{"compound": "CoNiAl", "space_group": "F-43m", "method": "SevenNet-0 (machine-learned potential)", "remark": "without LO-TO splitting", "ω_max(Γ) [cm^-1]": 311}
{"compound": "Co3Cu4Pt", "space_group": "P3m1", "method": "DFT (PBE)", "magnetic moment [Bohr magnetons per atom]": 0.6}
{"compound": "Ni", "space_group": "Im-3m", "method": "DFT (PBE)", "DOS within ~0.2 eV of EF [states/eV per atom]": 1.616, "⟨vF⟩ [10⁵ m/s]": 2.738, "spin polarization near EF [%]": -68.59, "maximum local spin moment [μ_B]": 0.616, "experimental value": "Ni (Fm-3m): ordered moment = 0.6 μB (for Ni, reduced to saturation at 0 K)"}
{"compound": "Sc5Al2N7", "space_group": "C2/m", "system": "-0.5% biaxial strain in the (001) plane", "method": "DFT (PBEsol)", "strain-induced change in total energy [meV per atom]": 0.969, "mean in-plane stress (negative in compression) [GPa]": -2.514}
{"compound": "ordered Ge0.2Si0.8C", "space_group": "R3m, rhombohedral", "method": "r2SCAN+rVV10", "remark": "doubtful: it includes the strain energy of another functional's geometry", "E_f [eV/atom]": 0.5}
{"compound": "anatase-type tin dioxide", "method": "DFT (PBEsol)", "total-energy difference E − E_Fddd [meV per atom]": -407.6}
{"compound": "B2AlSb3", "space_group": "C222_1, orthorhombic", "method": "HSE06@PBE", "computed band-gap energy [eV]": 0.9}
{"compound": "magnesium calcium oxide MgCaO2", "space_group": "R-3m, rhombohedral", "system": "+2% biaxial strain in the (11-20) plane, other dimensions held", "method": "DFT (PBEsol)", "hole effective mass mh* harmonically averaged over directions [m₀]": 0.858, "strain-induced change in total energy [meV per atom]": 8.273, "mean in-plane stress (negative in compression) [GPa]": 5.922}
{"compound": "hexagonal lithium peroxide", "space_group": "P6_3/mmc, hexagonal", "method": "DFT (PBEsol)", "unit-cell edge length a [angstrom]": 3.125, "c-axis lattice parameter [angstrom]": 7.558, "D_calc [g cm⁻³]": 2.383, "average nearest-neighbor distance [angstrom]": 1.787, "experimental value": "a = 3.183, c = 7.726 Å (diffraction), density = 2.363 g/cm³ (hexagonal)"}
{"compound": "ordered W0.5Mo0.5Te2", "system": "2D form, +1.2% biaxial strain in its plane", "method": "CHGNet 0.3.0 (machine-learned potential)", "strain-induced change in total energy [meV per atom]": 2.138, "average in-plane stress σ2D (+ tensile, − compressive) [N/m]": 0.657}
{"compound": "niobium ruthenium boride NbRuB", "space_group": "P-62m, hexagonal", "system": "on the lattice of NbFeB", "method": "DFT (PBE)", "computed band-gap energy [eV]": 0.0, "experimental value": "unstrained NbRuB (Pmma): band gap = 0 eV (a metal, no gap)"}
{"compound": "MnP-type iron arsenide", "space_group": "Pnma, orthorhombic", "method": "DFT (PBE)", "average volume per atom [Å3/atom]": 14, "experimental value": "volume = 13.81 Å³/atom (diffraction)"}
{"compound": "ZnTe", "space_group": "F-43m", "system": "+1.2% biaxial strain in the (001) plane", "method": "DFT (PBE)", "remark": "doubtful", "orientationally averaged electronic relative permittivity εr,∞": 9.212, "experimental value": "unstrained ZnTe (F-43m): electronic permittivity = 7.28 (300 K)"}
{"compound": "Mn6IrPt", "space_group": "P-6m2", "system": "+0.5% biaxial strain in the (0001) plane", "method": "DFT (PBE)", "average volume per atom [Å3/atom]": 12}
{"compound": "berlinite-type boron phosphate", "method": "PBE+D3", "computed minimum direct band gap [eV]": 7.249}
{"compound": "scandium indium aluminum nitride ScInAlN3", "space_group": "P3m1, trigonal", "method": "DFT (PBE)", "conduction-band effective mass [m₀]": 0.48}
{"compound": "ordered EuGa0.5Al1.5", "space_group": "R-3m, rhombohedral", "system": "-0.75% biaxial strain in the (0001) plane", "method": "DFT (PBEsol)", "remark": "doubtful", "DOS within ~0.2 eV of EF [states/eV per atom]": 1.182, "spin polarization near EF [%]": 64.64}
{"compound": "TiSi5N8", "space_group": "I-4, tetragonal", "method": "PET-OMat-S+D3(BJ) (machine-learned potential)", "bulk modulus B0 [GPa]": 236}
{"compound": "BaPbZr2O6", "space_group": "Amm2", "method": "MACE-MPA-0 (machine-learned potential)", "average volume per atom [Å3/atom]": 15}
{"compound": "Ba2SrTi3O9", "space_group": "P-3m1", "method": "DFT (PBE)", "E_f [eV/atom]": -3.1}
{"compound": "intermetallic Re2ZnAl", "space_group": "P4/mmm, tetragonal", "method": "PW91", "DOS within ~0.2 eV of EF [states/eV per atom]": 0.921, "⟨vF⟩ [10⁵ m/s]": 5.360}
{"compound": "calcite lutetium borate", "method": "DFT (PBEsol)", "hole effective mass mh* harmonically averaged over directions [m₀]": 1.258}
{"compound": "intermetallic W2Mo5", "space_group": "C2/m, monoclinic", "system": "-1% uniaxial strain along [001]", "method": "WC", "DOS within ~0.2 eV of EF [states/eV per atom]": 0.568, "strain-induced change in total energy [meV per atom]": 1.654, "σ (uniaxial, tension positive) [GPa]": -3.466}
{"compound": "YSeH", "space_group": "P-6m2, hexagonal", "system": "+1.2% uniaxial strain along [11-20]", "method": "DFT (PBEsol)", "c-axis lattice parameter [angstrom]": 3.839, "D_calc [g cm⁻³]": 5.823, "average nearest-neighbor distance [angstrom]": 2.424, "shortest H–neighbor distance in the first coordination shell [angstrom]": 2.186, "longest H bond length in the first coordination shell [angstrom]": 2.203, "strain averaged over the two transverse directions [%]": -0.235, "experimental value": "unstrained YSeH (P-6m2): c = 3.888 Å"}